Simulation summary

Formula & Space group & Case & experimental value & Theory & Remark & Result \\
\hline
ZrPtS4 & P2/m, No. 10 & -0.5% uniaxial strain along [001] & - & rVV10 & doubtful & orientationally averaged effective hole mass (harmonic average) 0.583 m_0 \\
Al3N2As & I-4m2, No. 119 & -1.5% biaxial strain in the (001) plane & - & PBEsol & without LO-TO splitting & highest optical phonon frequency at Γ 601 cm⁻¹ \\
CaC2 & I4/mmm & +1.5% biaxial strain in the (001) plane & unstrained CaC2 (C11, I4/mmm): a = 3.88, c = 6.38 Å; unstrained CaC2 (I4/mmm): density 2.22 g/cm³ (specific gravity) & PBEsol & - & cell parameter a 3.882 Å; c 6.333 Å; D_calc 2.230 g/cc; average nearest-neighbor distance 1.686 Å; shortest bond length from C to its first coordination sphere 1.262 Å; longest C bond length in the first coordination shell 1.262 Å \\
VCo2Pb & Fm-3m, No. 225 & - & - & HSE12s & doubtful & lowest zone-center optical phonon frequency (negative if imaginary) 135.1 cm⁻¹ \\
La4CoBiSb & Amm2, No. 38 & +3% uniaxial strain along [100], other dimensions held & - & r²SCAN+rVV10 & - & density of electronic states g(E) within roughly 0.2 eV on either side of the Fermi level 0.666 states/eV per atom; E_strained − E_unstrained 9.196 meV/atom; uniaxial tensile stress (negative in compression) 3.113 GPa \\
Sc2PdSb3 & P-4m2, No. 115 & +1.5% biaxial strain in the (001) plane, other dimensions held & - & SevenNet-l3i5 (machine-learned potential) & doubtful: it relaxed to a cell whose proportions differ from the given one's by over 8% & E_strained − E_unstrained 6.526 meV/atom; half-trace of the in-plane stress tensor (compression negative) 2.954 GPa \\
Fe3PO7 & R3m, No. 160 & on the lattice of Ni3PO7 & Fe3PO7 (R3m): ordered moment 4.14 μB (for Fe, at 4.5 K, by neutron diffraction, on a powder) & WC & - & density of electronic states g(E) within roughly 0.4 eV on either side of the Fermi level 0.511 states/eV per atom; electron spin polarization in an energy window around EF -5.58 %; maximum atom-resolved spin moment 3.960 Bohr magnetons \\
PtTi & Pnma & - & - & rVV10 & doubtful: it includes the strain energy of another functional's geometry & E_form -0.8 eV atom⁻¹ \\
Ag2In3Sn & C2/m, No. 12 & - & - & rSCAN & - & density of electronic states g(E) within roughly 0.2 eV on either side of the Fermi level 0.398 states/eV per atom \\
Y3Pd2Mg & P4/mmm, No. 123 & - & - & PBEsol & - & E_form -0.6 eV atom⁻¹ \\
KWOsO6 & P312, No. 149 & - & - & TM & - & strong-absorption onset (α = 10 μm⁻¹) 2.279 eV; optical reflectance for 589 nm light 24.86 %; index of refraction at 589 nm 2.985; absorption index k at 589 nm 0.097; index of refraction at 193 nm 2.219; absorption index k at 193 nm 0.904 \\
C4H5BrN2O & P-1, No. 2 & at 3 GPa & - & r²SCAN+D4 & doubtful & effective mass of electrons 2.28 m_0 \\
Al8Pb & I4/mmm & - & - & r2SCAN & - & density of electronic states g(E) within roughly 0.2 eV on either side of the Fermi level 0.389 states/eV per atom \\
CdZn2SeTe2 & P3m1, No. 156 & +1.5% uniaxial strain along [11-20] & - & HSE06 & - & calculated smallest valence-to-conduction band gap at the same k-point 0.991 eV; E_strained − E_unstrained 0.559 meV/atom; uniaxial tensile stress (negative in compression) 0.796 GPa \\
Ba2Li6In & P-3m1 & - & - & r2SCAN & - & optical reflectance for 589 nm light 65.12 %; index of refraction at 589 nm 1.274; absorption index k at 589 nm 3.072; index of refraction at 193 nm 0.591; absorption index k at 193 nm 0.921 \\
Ag2CuSnTe4 & Ama2 & - & - & PBEsol & - & density of electronic states g(E) within roughly 0.4 eV on either side of the Fermi level 0.433 states/eV per atom; relative energy E_rel (reference: I-42m ordering) -1.053 meV/atom \\